DFT results

Q: What does r²SCAN+rVV10 give for Ag3SbTe3 in Pnma?
A: The ρ is 6.89 g/cc, the formation energy ΔEcp relative to the most competing phases is 40 meV/atom and the cohesive energy is 2.89 eV/atom.

Q: What does derived from the RPA on the spins' coupling (on r²SCAN+U's orbitals) give for MnP2O7 in P63/m (remark: too small to rank the orders)?
A: The RPA stabilization energy of the lowest antiferro- or ferrimagnetic order over FM is -1.1 meV per magnetic atom.

Task: estimate the AFQMC on cohesion (against r²SCAN+rVV10) result for zinc-blende beryllium selenide in F-43m, cubic.
Answer: change in cohesive energy on going from DFT to auxiliary-field QMC -0.15 eV/atom

Q: What does r²SCANh give for orthorhombic CaMoO3?
A: The highest magnetic moment on any atom is 0.96 μB, the saturation magnetization is 0.00 T and the magnetic energy difference ΔE = E_other − EFM (lowest-energy other order) is -110 meV per magnetic atom.

Task: estimate the an optimally tuned hybrid (PBE-based, with a spin-orbit correction) result for rhombohedral TlYS2 in R-3m, rhombohedral.
Answer: calculated energy difference ΔEg between the smallest direct and fundamental band gaps using the optimally tuned (OT) hybrid 1.20 eV

Task: estimate the r²SCAN+rVV10 result for monoclinic SnI2Br2 in C2/c, monoclinic.
Answer: shear modulus μ 5 GPa and Young's modulus (Y) 12 GPa

Q: What does HSE06 give for Cu2B2Se3S in C2?
A: The calculated minimum vertical gap between the valence and conduction bands is 2.36 eV.

Task: estimate the r2SCAN result for rhombohedral Fe7Ge in R-3m, rhombohedral.
Answer: bulk elastic modulus 172 GPa

Task: estimate the r2SCAN result for rhombohedral ScTiN2 in R-3m, rhombohedral.
Answer: bulk elastic modulus 254 GPa

Task: estimate the HSE06 result for hexagonal MgMoN2 in P63/mmc, hexagonal.
Answer: magnetization M 0.0 μ_B/atom

Task: estimate the r²SCAN+U result for scheelite-type BaWO4 in I41/a.
Answer: bulk elastic modulus 63 GPa
Experiment gives it a bulk modulus of 57 GPa (scheelite, powder x-ray diffraction under pressure).

Task: estimate the r2SCAN result for cubic Ti6PdGe in Pm-3, cubic (remark: the magnetic order is undecided).
Answer: highest magnetic moment on any atom 0.06 μB, saturation magnetization 0.05 T, absolute value of the spin polarization at EF 14 % and magnetic energy difference ΔE = E_other − EFM (lowest-energy other order) 1 meV per magnetic atom

Task: estimate the HSE06 result for orthorhombic BaCdOSe in Cmcm, orthorhombic.
Answer: calculated minimum vertical gap between the valence and conduction bands 2.18 eV and calculated band gap including spin-orbit coupling 2.15 eV

Q: What does r2SCAN give for the tetragonal NaTlBi2(111) surface in P4/mmm, tetragonal?
A: The vacuum work function is 3.6 eV.

Q: What does r2SCAN give for triclinic CeHf3O8 in P-1, triclinic?
A: The bulk elastic modulus is 130 GPa.

Task: estimate the r2SCAN result for orthorhombic MgBeTe2 in Pna21, orthorhombic.
Answer: ρ 4.31 g/cc, formation energy ΔEcp relative to the most competing phases 37 meV/atom and cohesive energy 3.24 eV/atom

Q: What does r²SCAN+U give for the tetragonal MgFeGaO4(100) surface in P4122, tetragonal?
A: The E_surf is 1.8 J/m2.

Task: estimate the r2SCAN result for CaCu3Ni4O12 in Im-3.
Answer: ρ 6.04 g/cc, formation energy ΔEcp relative to the most competing phases 6 meV/atom, cohesive energy 4.47 eV/atom and D(EF) 0.14 per eV per atom

Q: What does HSE06 give for monoclinic MgBe2Te3 in Cc, monoclinic?
A: The calculated minimum vertical gap between the valence and conduction bands is 3.10 eV and the calculated band gap including spin-orbit coupling is 2.47 eV.

Task: estimate the HSE06 result for LiClO4 in Pnma.
Answer: calculated electronic band gap 8.3 eV

Q: What does r2SCAN give for orthorhombic BaAu2Cd5 in Immm, orthorhombic?
A: The calculated electronic band gap is 0.0 eV.

Task: estimate the r²SCAN+rVV10 result for HfHg in P4/nmm.
Answer: ρ 14.96 g/cc, formation energy ΔEcp relative to the most competing phases 28 meV/atom, cohesive energy 3.85 eV/atom and D(EF) 0.67 per eV per atom

Q: What does r2SCAN give for orthorhombic Zr2NbC3 in Immm, orthorhombic?
A: The magnetization M is 0.0 μ_B/atom.

Task: estimate the r2SCAN result for the (110) surface of Ti6In2O in C2/m.
Answer: vacuum work function 4.3 eV